Within PET-OMat-S+D3(BJ) (machine-learned potential), K₂Ag₂TiTe₄ [#132] is found to have a formation energy of -0.65 eV atom⁻¹. Experiment gives Ni2MnGa (phase not stated) a band gap of 0 eV (metallic, no gap). Ni2MnGa [I4/mmm] was studied in PBEsol, where its calculated E_g equals 0.00 eV. A two-dimensional structure of BiAsN₂F₂ [#15] (2-layer slab) was studied in HSE06@PBE, where its E_vac − E_CBM equals 3.42 eV. Within r²SCAN, the (100) HfZr₂Ti₃N₆ surface [#12] (film thickness 4.7 Å) is found to have a calculated E_g of 0.00 eV. A V(Se)⁰ center (next to 3 Pt) in PdPtTe₂Se₂ [#156] (pure-element reservoirs, 24-atom supercell) was studied in PET-MAD-S 1.6 (machine-learned potential), where its defect formation energy equals 1.76 eV. In the lab, the (110) surface of GaAs (F-43m) shows a surface energy of 0.76 J/m² ((110) face, fracture surface energy). Within LDA, the (110) ZB gallium arsenide surface (film thickness 10.0 Å) (remark: doubtful: it includes the strain energy of another functional's geometry) is found to have a surface energy σ of 0.81 J m-2. the (100) Pd₂Ni₃ surface [#12] (film thickness 3.7 Å) was studied in PBE, where its workfunction equals 4.85 eV. Within r²SCAN, TiVO₄ [#30] is found to have a formation energy of -2.98 eV atom⁻¹. Within SevenNet-0 (machine-learned potential), the (010) ordered Hf₀.₇₅Zr₀.₂₅O₂ surface [#71] (film thickness 6.9 Å) is found to have a surface energy σ of 0.81 J m-2. the (010) CsBaI₃ surface [#62] (film thickness 7.9 Å) was studied in r²SCAN, where its E_vac − E_CBM equals 1.73 eV. the (100) ordered Zr₀.₅Ti₀.₅O₂ surface [#119] (film thickness 7.8 Å) was studied in MACE-MPA-0 (machine-learned potential), where its surface energy σ equals 0.54 J m-2. As measured, Au2InGa2 (P63/mmc) has a = 4.205, c = 12.967 Å (powder X-ray diffraction). Au2InGa2 [P63/mmc] was studied in r²SCAN, where its lattice parameter a equals 4.234 Å and its c-axis lattice parameter equals 13.01 Å. Within rSCAN, the (001) surface of B20 RuGe [P213] (7.3 Å film) (remark: doubtful: it includes the strain energy of another functional's geometry) is found to have a surface energy σ of 1.80 J m-2. Within PBEsol, InGaSb2 [Pmn21] (remark: doubtful: it includes the strain energy of another functional's geometry) is found to have a formation energy of -0.08 eV atom⁻¹. The (100) surface of Ga2AsCl [Pmn21] (4.0 Å film) was studied in PBEsol, where its average nearest-neighbor distance equals 2.422 Å, its z_max − z_min of the slab's atomic positions equals 2.747 Å and its shortest interatomic contact equals 2.393 Å. A P(Te) center in MnNiSeTe [#156] (dopant: P, 11.1%) was studied in PBE, where its lattice parameter a equals 3.847 Å, its c-axis lattice parameter equals 5.740 Å, its mean dopant-site bond length (CN = 6) equals 2.271 Å and its relative variation of the volume per atom equals -2.421 %.